Computed values

Task: estimate the DFT (LDA) result for VPtSe4 [P-3m1].
Answer: near-Fermi-level density of states (DOS, window half-width ≈ 0.2 eV) 0.456 states/eV per atom, spin polarization P close to the Fermi level 74.37 % and largest atomic spin magnetic moment 1.262 μB

Measurements on MnRhAs (P-62m) find an ordered moment of 3.55 μB (for Mn, roughly, at 6 K, by neutron diffraction).
Q: What does DFT-PBEsol give for MnRhAs [P-62m]?
A: The near-Fermi-level density of states (DOS, window half-width ≈ 0.2 eV) is 0.479 states/eV per atom, the spin polarization P close to the Fermi level is -68.04 % and the largest atomic spin magnetic moment is 3.257 μB.

Task: estimate the DFT (r2SCAN) result for Hf2ZrMoN4 [P4mm].
Answer: near-Fermi-level density of states (DOS, window half-width ≈ 0.2 eV) 0.446 states/eV per atom

Task: estimate the DFT (r2SCAN) result for Sr2ZrNbO6 [P4/mmm] (pressurized to 8 GPa).
Answer: near-Fermi-level density of states (DOS, window half-width ≈ 0.2 eV) 0.212 states/eV per atom

Task: estimate the DFT-PBE result for NaS (sodium disulfide) [Pm-3m] (pressurized to 6 GPa).
Answer: near-Fermi-level density of states (DOS, window half-width ≈ 0.2 eV) 0.787 states/eV per atom, average Fermi velocity 5.579 10⁵ m/s and enthalpy difference with respect to the P63/mmc structure 296.8 meV per atom

As measured, Cu (Fm-3m) has a Young's modulus of 120 GPa (293 K, soft), a C11 of 168.4 GPa (cubic, single crystal, 298 K) and a C44 of 75.3 GPa (fcc, single crystal, 298 K).
Q: What does DFT-PBEsol give for face-centered cubic copper?
A: The near-Fermi-level density of states (DOS, window half-width ≈ 0.2 eV) is 0.285 states/eV per atom, the average Fermi velocity is 11.34 10⁵ m/s, the E_Hill is 168.9 GPa, the elastic stiffness constant C11 is 216.2 GPa and the elastic stiffness constant C44 is 101.9 GPa.

Task: estimate the DFT (LDA) result for MoPtSe2Te2 [P3m1] (remark: doubtful).
Answer: near-Fermi-level density of states (DOS, window half-width ≈ 0.2 eV) 0.345 states/eV per atom

Q: What does DFT-PBEsol give for Li3Ag3PAs [P3m1] (uniaxial strain ε = +0.5% along [0001])?
A: The near-Fermi-level density of states (DOS, window half-width ≈ 0.2 eV) is 0.050 states/eV per atom, the strain energy is 0.136 meV per atom and the uniaxial normal stress (compression negative) is 0.537 GPa.

Task: estimate the DFT-PBEsol result for LiAgB2C2 [P-3m1].
Answer: near-Fermi-level density of states (DOS, window half-width ≈ 0.2 eV) 0.044 states/eV per atom

Task: estimate the WC result for a nanosheet of AuInS2 (using the AuInSe2 cell parameters) (remark: doubtful).
Answer: near-Fermi-level density of states (DOS, window half-width ≈ 0.2 eV) 0.137 states/eV per atom

Task: estimate the DFT-PBE result for Cu2CoGa [Fm-3m].
Answer: near-Fermi-level density of states (DOS, window half-width ≈ 0.2 eV) 0.750 states/eV per atom, average Fermi velocity 3.828 10⁵ m/s, spin polarization P close to the Fermi level -36.29 % and largest atomic spin magnetic moment 0.658 μB

Q: What does AM05 give for Li2PdIn [F-43m] (using the Li2PdAl cell parameters)?
A: The near-Fermi-level density of states (DOS, window half-width ≈ 0.2 eV) is 0.332 states/eV per atom and the average Fermi velocity is 9.537 10⁵ m/s.